Calculations on Ba3GeO in Imma, no. 74 with BEEF-vdW (remark: doubtful: the gap is so narrow that the bands may be crossed or inverted) yield a calculated lowest direct band-gap energy E_dir of 0.057 eV. As measured, Ba3GeO (Pnma) has an optical gap of 0.58 eV (at an unstated temperature, by diffuse reflectance, on a polycrystal).
Calculations on Pb5SnTe6 in C2/m (+2.25% biaxial strain in the (100) plane, other dimensions held) with PBEsol yield a calculated lowest direct band-gap energy E_dir of 0.436 eV.
Calculations on ordered GaTa0.5Nb0.5O4 in P2, no. 3 with mBEEF yield a calculated lowest direct band-gap energy E_dir of 3.904 eV.
Calculations on Al2ZrO5 in Cmcm, no. 63 ((001) biaxial strain, ε∥ = +1%, ε⊥ = 0) with sX-LDA yield a calculated lowest direct band-gap energy E_dir of 6.422 eV.
With r2SCAN+D3(BJ)-ATM, we obtain for ZnCdSSe in Cm (at 1.5 GPa) a calculated lowest direct band-gap energy E_dir of 1.684 eV. In experiments on Cd0.5Zn0.5S0.5Se0.5 (wurtzite, P63mc), the band gap is 2.43 eV (film, 300 K, optical transmission).
Calculations on CdGa2Te2Se2 in C2, no. 5 with mBJ yield a calculated lowest direct band-gap energy E_dir of 1.965 eV.
With HISS, we obtain for Pb3Sn2S5 in R-3m, no. 166 a calculated lowest direct band-gap energy E_dir of 0.437 eV.
Calculations on LiIrTe2 in R-3m with DSH yield a calculated lowest direct band-gap energy E_dir of 1.672 eV.
With HSE06, we obtain for BeZn4STe4 in I-4, no. 82 a calculated lowest direct band-gap energy E_dir of 2.716 eV.
Calculations on LaYV2O8 in I-4m2, no. 119 (under an applied pressure of 6 GPa) with TM yield a calculated lowest direct band-gap energy E_dir of 3.081 eV.
Calculations on Mg3Zn2Te5 in I-4m2 with PBE0 yield a calculated lowest direct band-gap energy E_dir of 3.186 eV.
Calculations on LiScIrSb in F-43m, no. 216 with vdW-DF3-opt1 yield a calculated lowest direct band-gap energy E_dir of 0.903 eV.